First-principles data

LDA predicts that intermetallic MoCo<sub>2</sub>Ni (P4/mmm) has a ΔH<sub>f</sub> of -0.08 eV/atom.
GGA-PBEsol predicts that V<sub>3</sub>MoN<sub>2</sub> (vanadium molybdenum nitride) (P3m1) has a near-Fermi-level density of states (DOS, window half-width ≈ 0.2 eV) of 0.583 states/eV per atom, a modulus of rigidity (Hill average) of 135.1 GPa, a VRH-averaged elastic modulus E of 345.8 GPa, a stiffness matrix element C11 of 467.0 GPa, a stiffness matrix element C12 of 107.3 GPa and a stiffness matrix element C13 of 191.6 GPa.
GGA-PBEsol predicts that BaCaAsH (P6<sub>3</sub>mc) has a hole effective mass (harmonic mean over directions) of 1.405 m₀, a modulus of rigidity (Hill average) of 15.90 GPa, a VRH-averaged elastic modulus E of 41.11 GPa, a stiffness matrix element C11 of 62.32 GPa and a stiffness matrix element C12 of 27.32 GPa.
In experiments on TiCo2Sn (Fm-3m), a = 6.073 Å (L2_1) and the density is 8.49 g/cm³ (AlCu2Mn type, X-ray density). GGA-PBEsol gives Heusler TiCo2Sn (Fm-3m) a lattice parameter along the a axis of 6.004 Å, a crystallographic density D<sub>x</sub> of 8.731 g/cm³, a mean nearest-neighbour distance of 2.600 Å, a smallest first-neighbour distance of titanium of 2.600 Å and a longest Ti bond length in the first coordination shell of 2.600 Å.
r²SCAN gives Ca<sub>4</sub>FeNi<sub>2</sub>C<sub>5</sub> (calcium iron nickel carbide) (C2/m) (+3% biaxial strain in (001), no Poisson relaxation) (remark: not the ground state) a near-Fermi-level density of states (DOS, window half-width ≈ 0.4 eV) of 0.286 states/eV per atom, a spin polarisation near the Fermi level of -28.86 % and a largest single-site spin moment (m<sub>max</sub>) of 2.652 μ_B.
MACE-MPA-0 (machine-learned potential) predicts that HfNi8 (I4/mmm) has a stiffness matrix element C44 of 106.7 GPa, a Poisson's ratio (Voigt–Reuss–Hill average) of 0.314, a polycrystalline longitudinal sound velocity of 5.307 km s⁻¹, a transverse elastic wave velocity in the polycrystal of 2.764 km s⁻¹ and a Debye temperature (elastic) of 404.2 K.
r²SCAN predicts that intermetallic NbSn (Pm-3m) has a mean atomic volume of 19.6 Å³/atom.
r2SCAN+D3(BJ) gives VPtSe3Te (Cm) a smallest first-neighbour distance of tellurium of 2.630 Å and a longest Te bond length in the first coordination shell of 2.767 Å.
GGA-PBEsol gives B3Sb2As (P3m1) a mean atomic volume of 16.4 Å³/atom.
r²SCAN gives GaAl<sub>3</sub>BP<sub>5</sub> (R3m) (-0.5% (10-10) biaxial strain) a mean atomic volume of 18.6 Å³/atom.
HSE06 gives Ca2PH (P4/nmm) a calculated E<sub>g</sub> of 1.66 eV.
GGA-PBEsol predicts that NaFeS2 (I-42d) (on the lattice of AgFeS2) has a largest single-site spin moment (m<sub>max</sub>) of 2.530 μ_B.
In the lab, CaIn2S4 (Fd-3m) shows a volume of 22.33 Å³/atom (diffraction). MACE-MPA-0 (machine-learned potential) gives CaIn<sub>2</sub>S<sub>4</sub> (calcium indium sulfide) (I422) a mean atomic volume of 25.0 Å³/atom.
GGA-PBEsol gives MgCd<sub>4</sub>S<sub>3</sub>Se<sub>2</sub> (R3m) an electron effective mass of 0.12 m₀.
r²SCAN gives HgMg2Zn2SeTe4 (Cm) an electron effective mass of 0.11 m₀.
optPBE-vdW predicts that intermetallic FeNiAu<sub>2</sub> (P4mm) has a m<sub>L</sub> (most magnetic element) of 0.064 μ_B.
MS0 predicts that intermetallic BaAu<sub>4</sub>Sn (F-43m) (remark: doubtful: it includes the strain energy of another functional's geometry) has a ΔH<sub>f</sub> of -0.38 eV/atom.
HSE06 gives TaCuSi (tantalum copper silicide) (P6<sub>3</sub>/mmc) a bulk modulus K of 201 GPa.
MACE-MPA-0 (machine-learned potential) gives intermetallic Pd<sub>9</sub>Ni<sub>2</sub>Au (P4/mmm) a mean atomic volume of 15.0 Å³/atom.
r²SCAN predicts that Au2CuPbSe4 (I-42m) (remark: doubtful: it includes the strain energy of another functional's geometry) has a ΔH<sub>f</sub> of -0.12 eV/atom.
HSE06 gives CsKHgPb (Ama2) a calculated E<sub>g</sub> of 0.59 eV.
HSEsol gives BeHg<sub>3</sub>S<sub>4</sub> (beryllium mercury sulfide) (P-43m) a calculated E<sub>g</sub> of 1.36 eV.
HSE06 predicts that intermetallic Nb<sub>2</sub>RuTi<sub>3</sub> (P6<sub>3</sub>/mmc) has a calculated E<sub>g</sub> of 0.00 eV.
PET-OMAD-S (machine-learned potential) predicts that Ag7Cu (C2/m) has a modulus of rigidity (Hill average) of 37.30 GPa, a VRH-averaged elastic modulus E of 101.3 GPa, a relative total energy (P4/mmm phase taken as zero) of 9.53 meV/atom, a Poisson's ratio (Voigt–Reuss–Hill average) of 0.358, a polycrystalline longitudinal sound velocity of 3.980 km s⁻¹ and a transverse elastic wave velocity in the polycrystal of 1.874 km s⁻¹.
SevenNet-l3i5 (machine-learned potential) predicts that K2NaLaF6 (#87) (+1.5% equibiaxial strain in (001)) has an E<sub>strained</sub> − E<sub>unstrained</sub> of 1.124 meV/atom and a mean in-plane stress σ<sub>∥</sub> (positive = tensile) of 0.625 GPa.
LDA predicts that intermetallic V<sub>2</sub>PdCu (P4/mmm) has a ΔH<sub>f</sub> of -0.07 eV/atom.
LDA gives NaAu<sub>3</sub>MnTe<sub>4</sub> (sodium gold manganese telluride) (P-43m) (remark: doubtful: it includes the strain energy of another functional's geometry) a ΔH<sub>f</sub> of -0.04 eV/atom.
r²SCAN gives intermetallic MgIrSn<sub>2</sub> (Cmcm) (+1.5% uniaxial deformation along [001]) a near-Fermi-level density of states (DOS, window half-width ≈ 0.2 eV) of 0.257 states/eV per atom, an E<sub>strained</sub> − E<sub>unstrained</sub> of 1.712 meV/atom and a uniaxial tensile stress (negative in compression) of 1.900 GPa.
GGA-PBEsol predicts that AlBiO<sub>3</sub> (aluminum bismuth oxide) (C2/m) has a calculated lowest direct bandgap of 2.786 eV.
HSE06@PBE gives KNaTa<sub>2</sub>O<sub>6</sub> (potassium sodium tantalum oxide) (Amm2) (+1.5% (001) biaxial strain) a calculated E<sub>g</sub> of 3.92 eV.
r²SCAN gives CdAg3 (P63/mmc) (+0.75% biaxial strain in the (0001) plane) a mean atomic volume of 18.1 Å³/atom.
rVV10 predicts that intermetallic HfCr<sub>4</sub>Al<sub>3</sub> (P4/mmm) has a stiffness matrix element C13 of 92.07 GPa, a stiffness matrix element C33 of 201.8 GPa, a stiffness matrix element C44 of 110.6 GPa, a largest single-site spin moment (m<sub>max</sub>) of 2.465 μ_B, a MAE (positive for easy axis) of 0.227 meV/atom and a magnetocrystalline anisotropy constant K (K > 0 for an easy axis) of 2.443 MJ/m³.